Computed values

Compound	Space group	System	Theory	Remark	Highest zone-center phonon frequency [cm⁻¹]	experiment
rhombohedral perovskite KNbO3	-	+0.8% isotropic strain within the (0001) plane	LDA	without LO-TO splitting	539	unstrained KNbO3 (R3m): highest zone-centre phonon = 600 cm⁻¹ (A1(TO) frequency)
Cs4InVP4	I222	-	MACE-MPA-0 (machine-learned potential)	without LO-TO splitting	332	-
1T-PtSe2	#164	using the PtS2 cell parameters	r2SCAN+D3(BJ)	without LO-TO splitting	239	-
AlAg	#221	-	PBEsol	without LO-TO splitting	188	-
MgRuP2	R3m	-	PET-OMat-S (machine-learned potential)	without LO-TO splitting	402	-
rock-salt CdS	-	+4.5% isotropic strain within the (001) plane	WC	without LO-TO splitting	215	CdS (F-43m): highest zone-centre phonon = 246 cm⁻¹ (film, 4.1 nm, 100 K, in situ resonant Raman)
CoAlO3	R-3	at 3 GPa	PBEsol	without LO-TO splitting	734	-
fluorite-type PtGa2	#225	-	PET-OMAD-S (machine-learned potential)	without LO-TO splitting	171	-
Sn3Si7	#160	-	PBEsol	without LO-TO splitting	470	-
LaYTi2O6	#164	-	MACE-MPA-0 (machine-learned potential)	without LO-TO splitting	607	-
TaNbMo2	#35	-	PBEsol	without LO-TO splitting	246	-
RuFeSi4	#166	-	PET-OMat-S (machine-learned potential)	without LO-TO splitting	345	-
zinc-blende GaN	-	+0.8% [001] uniaxial strain	LDA	without LO-TO splitting	553	unstrained GaN (F-43m): highest zone-centre phonon = 552 cm⁻¹
LiAgC12	#191	-	MACE-MPA-0 (machine-learned potential)	doubtful: it relaxed to a cell whose proportions differ from the given one's by over 8%; without LO-TO splitting	1341	-
W3HfSi5	#8	-	MACE-MPA-0 (machine-learned potential)	without LO-TO splitting	466	-
Pb2SiGeO8	#6	-	SevenNet-l3i5+D3(BJ) (machine-learned potential)	without LO-TO splitting	807	-
AlLuTa2O8	P2	-	MACE-MPA-0 (machine-learned potential)	without LO-TO splitting	799	-
Li7Cu2N3	#166	-	MACE-MPA-0+D3(BJ) (machine-learned potential)	without LO-TO splitting	875	-
NaAgH2O2	#6	-	SevenNet-l3i5 (machine-learned potential)	without LO-TO splitting	3692	-
Sr3ZrTiO7	#107	-	MACE-MPA-0 (machine-learned potential)	without LO-TO splitting	707	-
LiGa2	#225	using the AuGa2 cell parameters	RPBE	without LO-TO splitting	332	-
alpha-CsCl	-	+1% isotropic strain within the (001) plane	revPBE	without LO-TO splitting	65	CsCl (Pm-3m): highest zone-centre phonon = 101 cm⁻¹ (film, far-infrared transmission)
Hf2Nb3N5	#166	-	PET-MAD-S 1.6 (machine-learned potential)	without LO-TO splitting	555	-
VCo3Si8	#65	-	PET-OMat-S (machine-learned potential)	doubtful: it relaxed to a cell whose proportions differ from the given one's by over 8%; without LO-TO splitting	393	-
Ga2PSb	#156	-	PBE	without LO-TO splitting	325	-
MoSSe	-	isolated sheet	PET-OMAD-S (machine-learned potential)	without LO-TO splitting	432	-
HfMoN2	P-6m2	-	PET-OMat-S (machine-learned potential)	without LO-TO splitting	561	-
CuAu-I-type Ga2AsSb	-	(001) in-plane biaxial strain of +2.4%, no out-of-plane cell relaxation	LDA	without LO-TO splitting	230	-
MoSeTe	-	isolated sheet, +1.5% equibiaxial in-plane strain	PBE	without LO-TO splitting	311	-
WPt3	I4/mmm	-2.25% biaxial strain in the (001) plane, other dimensions held	EAM (force field)	without LO-TO splitting	171	-
MoSnS4	#115	-	MACE-MPA-0 (machine-learned potential)	doubtful; without LO-TO splitting	283	-
NaSi2N3	#36	-1.6% [010] uniaxial strain	PBEsol	without LO-TO splitting	1100	-